DFT results

Ni3Ga in Fm-3m | MACE-MPA-0 (machine-learned potential) | energy of formation -0.24 eV/atom
MnFe3Ni8 in Fmmm, +3% shear strain between [001] and [010] | r²SCAN | density of states within about 0.4 eV of the Fermi level 0.656 states/eV per atom | spin polarisation near the Fermi level -56.31 % | largest spin moment on one atom 3.631 μB | energy relative to the unstrained cell 4.054 meV/atom | shear stress 3.861 GPa
Ba<sub>4</sub>MgO<sub>5</sub> in I4/m | r²SCAN (remark: doubtful) | hole mass (harmonic mean over directions) 1.011 m_e
Mn<sub>3</sub>Ni<sub>7</sub> in C2/m | r²SCAN (remark: not the ground state) | volume 11.4 Å³/atom
SnGa4S7 in Pc | GGA-PBEsol | volume 23.1 Å³/atom; vs lab value: volume 22.91 Å³/atom (293 K, diffraction)
GaAl<sub>3</sub>BN<sub>5</sub> in R3m | DFT-LDA | hole mass (harmonic mean over directions) 0.677 m_e
TiSe<sub>3</sub> in Cmcm, biaxially strained by +1.2% in the (010) plane | rev-vdW-DF2 | density of states within about 0.2 eV of the Fermi level 0.213 states/eV per atom | energy relative to the unstrained cell 1.712 meV/atom | mean in-plane stress, positive in tension 1.196 GPa
Zn<sub>3</sub>Sb<sub>2</sub> in P-3m1 | PET-OMAD-S (machine-learned potential) | energy of formation 0.05 eV/atom; vs lab value: Zn3Sb2 (phase not stated): formation enthalpy -30.5 kJ/mol (298 K)
Mg<sub>2</sub>CdZnS<sub>4</sub> in P3m1, biaxially strained by -1.2% in the (0001) plane | HSE | strain normal to the (0001) plane 0.931 %
SiSe<sub>2</sub> in Ibam, under 2 GPa | DSH | computed smallest direct gap 3.231 eV | median energy of the optical transitions 7.606 eV
HfCuSi2 in P4/nmm | BLYP | density of states within about 0.2 eV of the Fermi level 0.412 states/eV per atom
LaLuV<sub>2</sub>O<sub>8</sub> in I-4m2, -2.4% biaxial strain in (100), no Poisson relaxation | GGA-PBEsol | computed smallest direct gap 3.014 eV
Ba<sub>4</sub>RhAg<sub>3</sub> in R-3m | LAK (remark: doubtful: it includes the strain energy of another functional's geometry) | energy of formation -0.20 eV/atom
SrAu<sub>3</sub>Ga in I4mm | r²SCAN (remark: doubtful: it relaxed to a cell whose proportions differ from the given one's by over 8%) | energy of formation -0.61 eV/atom
MgGeTeO<sub>6</sub> in P312 | HSE | computed band gap 4.84 eV
CoPt<sub>4</sub>Fe<sub>3</sub> in I4/mmm | r²SCAN (remark: not the ground state) | Poisson's ratio (Hill average) 0.318 | longitudinal speed of sound in a polycrystal 4.699 km/s | transverse speed of sound in a polycrystal 2.427 km/s | elastic Debye temperature 337.2 K
Ir<sub>3</sub>Pd in Pmmn | r²SCAN | bulk modulus 319 GPa
MoZn<sub>5</sub> in P-62m | HSE | lowest optical phonon at the zone centre (negative if imaginary) 101.1 cm⁻¹
WC in Fm-3m | WC (remark: doubtful) | mean Fermi velocity 7.375 10⁵ m/s
TaNb<sub>3</sub>N<sub>4</sub> in P2<sub>1</sub>/m, under 12 GPa | GGA-PBEsol | computed band gap 0.00 eV
TiVFeCo in F-43m, biaxially strained by +1.6% in the (001) plane | TASK (remark: doubtful) | net moment 0.24 μB/atom
PdTa<sub>2</sub>O<sub>6</sub> in P4<sub>2</sub>/mnm | r²SCAN | reflectance at 589 nm 21.97 % | refractive index at 589 nm 2.506 | extinction coefficient at 589 nm 0.744 | refractive index at 193 nm 1.886 | extinction coefficient at 193 nm 1.100
La<sub>7</sub>YO<sub>12</sub> in Pm, under 12 GPa | GGA-PBEsol | volume 13.9 Å³/atom
Al<sub>4</sub>NP<sub>2</sub>Sb in P3m1 | r²SCAN | density 3.225 g/cm³ | mean distance to the nearest neighbour 2.232 Å | lattice constant a 3.796 Å | lattice constant c 12.61 Å | mean distance from the Al site to its first shell of neighbours 2.324 Å